Calculated properties

Cu2CdTiS4 (I-42m), neutral Ti interstitial, 32-atom cell, from the pure elements by MACE-MPA-0+D3(BJ) (machine-learned potential) -> defect formation energy -0.66 eV
Mg2GaAl3O8 (C2/m), Zn substituting for Mg, 1 in 4 by GGA-PBE -> substitution energy 3.08 eV
orthorhombic ordered TaGe0.5Si1.5(010) surface (No. 38), d_slab = 7.0 Å by GGA-PBEsol -> mean distance to the nearest neighbour 2.637 Å, distance between the film's outermost nuclei 4.961 Å, shortest distance between two atoms 2.569 Å
orthorhombic Zn2CdS2Se(100) surface (No. 44), d_slab = 3.9 Å by HSE06@PBE -> calculated band gap 3.34 eV
cristobalite silica(001) surface (No. 92), d_slab = 7.1 Å by GGA-PBE -> electron affinity 4.55 eV; vs experimental value: SiO2 (amorphous): electron affinity = 0.9 eV (298 K)
D023 zirconium trialuminide by GGA-PBEsol -> density of states within about 0.4 eV of the Fermi level 0.271 states/eV per atom
hexagonal WHfN2 (No. 187) by GGA-PBEsol -> lattice constant a 2.941 Å, lattice constant c 5.669 Å
trigonal Al3Sb2As (No. 156), tin-on-aluminum substitution (next to 1 As and 3 Sb), 1 out of 12 by PET-OMat-S (machine-learned potential) -> substitution energy 0.83 eV
tetragonal Cr2Nb2CN(110) surface (No. 99), d_slab = 8.6 Å by optB88-vdW -> work function 4.17 eV
bismuth selenide, neutral vacancy on the selenium sublattice (3-fold site) in a sheet, 35-atom supercell by HSEsol (remark: doubtful) -> electron affinity 4.94 eV
monoclinic InTlP2S7 (No. 5) by r²SCAN -> calculated widest gap near the Fermi level 2.109 eV, calculated gap between filled and empty levels 2.109 eV
trigonal Al2InN2P(11-20) surface (No. 156), d_slab = 6.9 Å by AM05 -> electron affinity 4.22 eV
orthorhombic ordered Sn0.75Ge0.25O2 (No. 65), neutral vacancy on the tin sublattice (site 2 of 2), 24-atom supercell by GGA-PBE -> mean outward shift of the defect site's first shell of neighbours 0.110 Å, largest shift of a host atom 0.170 Å
trigonal Hg2Cd2S3Se(11-20) surface (No. 156), d_slab = 4.3 Å by GGA-PBEsol (remark: doubtful: it includes the strain energy of another functional's geometry) -> surface energy 0.30 J/m2
monoclinic Sn3S5Se (No. 8) by PBE+D3(BJ) -> lattice constant a 13.34 Å, lattice constant b 3.699 Å, lattice constant c 8.667 Å, density 4.760 g/cm³, mean distance to the nearest neighbour 2.593 Å, β of the conventional cell 103.8 °
B1 strontium oxide(001) surface, d_slab = 7.8 Å by HSE -> calculated smallest direct gap 3.345 eV; vs experimental value: bulk SrO (NaCl structure, Fm-3m): smallest direct gap = 5.79 eV (2 K, at X)
AgLiS (Cmcm), (100) surface, 9.0 Å film by PBE+D3(BJ) -> calculated smallest direct gap 2.165 eV
hexagonal dinickel germanide(10-10) surface (No. 194), d_slab = 7.0 Å by GGA-PBE -> work function 4.75 eV
GaSe (C2/m), sheet, 3 layers by HSE06@PBE -> ionization energy 5.37 eV; vs experimental value: GaSe (phase not stated): ionisation energy = 5.4 eV
monoclinic In3NAsSb (No. 8) by r²SCAN -> density of states within about 0.4 eV of the Fermi level 0.153 states/eV per atom
orthorhombic antimony sulfoiodide (No. 62), neutral iodine-on-sulfur antisite defect, supercell size: 24 atoms, reference: pure elements by PBE+D3(BJ) -> defect formation energy 1.16 eV
trigonal ordered In0.5Al0.5Sb(11-20) surface (No. 156), d_slab = 8.9 Å by DFT-LDA -> electron affinity 4.06 eV
orthorhombic ordered Ta0.25Nb0.75O2 (No. 65), neutral vacancy on the niobium sublattice (site 1 of 2), supercell size: 24 atoms, reference: pure elements by GGA-PBEsol -> defect formation energy 1.65 eV
4H-ZnS (P63mc) by HSE06@PBE -> calculated band gap 3.45 eV; vs experimental value: band gap = 3.85 eV (4H)
orthorhombic Ni3Pd(110) surface (No. 47), d_slab = 8.3 Å by GGA-PBEsol -> surface energy 2.00 J/m2
B2 cesium chloride by revPBE+D3 -> volume 38.7 Å³/atom; vs experimental value: volume = 34.84 Å³/atom (diffraction)
Ga2AlAs2Sb (Pmn21) by GGA-PBEsol -> mean electron mass 0.04 m_e
tetragonal AgYTe2(100) surface (No. 113), d_slab = 10.4 Å by GGA-PBEsol -> electron affinity 4.66 eV
TaNb2C3 (Immm), (001) surface, 19.0 Å film by GGA-PBE -> mean distance to the nearest neighbour 2.197 Å, distance between the film's outermost nuclei 17.38 Å, shortest distance between two atoms 2.089 Å
MnP-type platinum silicide by rev-vdW-DF2 (remark: doubtful: it includes the strain energy of another functional's geometry) -> energy of formation -0.62 eV/atom; vs experimental value: formation enthalpy = -120 kJ/mol (298.15 K)
monoclinic SnMg4Si3N8 (No. 5), aluminum-on-silicon substitution (site 2 of 2), 1 out of 6 by PBEsol+D3(BJ) -> net spin moment of the cell 0.933 μB, largest spin moment on one atom 0.095 μB
monoclinic Se2SiO6(010) surface (No. 14), d_slab = 6.5 Å by DFT-LDA -> mean distance to the nearest neighbour 1.753 Å, distance between the film's outermost nuclei 4.565 Å, shortest distance between two atoms 1.693 Å